Simulation summary

Compound; Symmetry; Method; Shear modulus [GPa]; Young's modulus E [GPa]; lab value
Tl2Sb2O(PO4)2; P21/c; GGA-PBEsol; 11; 28; -
K2Nd3Te2Se2S; R3m; r²SCAN+rVV10; 26; 64; -
SiO2; P42/nmc; r²SCAN; 80; 212; "SiO2 (P3221): Young's modulus 95.6 GPa (single crystal, Hill average of measured single-crystal constants); SiO2 (amorphous): shear modulus 31.1 GPa"
ThZrTe6; Pm; r²SCAN+D4; 15; 37; -
Nb5GeSb2; I4/mcm; r²SCAN+rVV10; 93; 237; -
Ta4OsBeSi2; I4/mcm; GGA-PBEsol; 123; 314; -
Ni2Ir2Cu; C2/m; r²SCAN+rVV10; 108; 286; -
Cu2TiVMo2O12; P1; r²SCAN; 72; 185; -
K4Ca3LaMn8Sn4Sb4; P4mm; r²SCAN; 21; 52; -
Ho3NbO7; P21/c; GGA-PBEsol; 60; 156; Ho3NbO7 (alloy, Fm-3m): Young's modulus 196.2 GPa (97.8% dense, ultrasonic pulse-echo)
HgZnGeS4; I-4; r²SCAN; 24; 61; -
La2IrTe; R-3m; r²SCAN; 30; 78; -
Bi2O2Te; I4/mmm; r²SCAN; 35; 92; -
B3ON2F; P21; r²SCAN+rVV10; 27; 69; -
FeGa2N3; Pmn21; r²SCAN; 92; 237; -
DyCdGa; P-62m; r²SCAN; 55; 133; -
RaCdSiS4; Ama2; r²SCAN+rVV10; 17; 43; -
FePdPtTiO6; Cccm; r²SCAN+U; 62; 168; -
ZnNi3O7; R-3; r²SCAN; 49; 131; -
NaBa2Cu3S5; C2/m; r²SCAN; 25; 64; -
GeSbTe3; R-3; r²SCAN+rVV10; 15; 37; -
Zr2BeBN; P63/mmc; r²SCAN; 176; 415; -
LaSbO; P21/m; r²SCAN; 27; 70; -
K2Cd3Te4; Pnma; r²SCAN+rVV10; 11; 27; -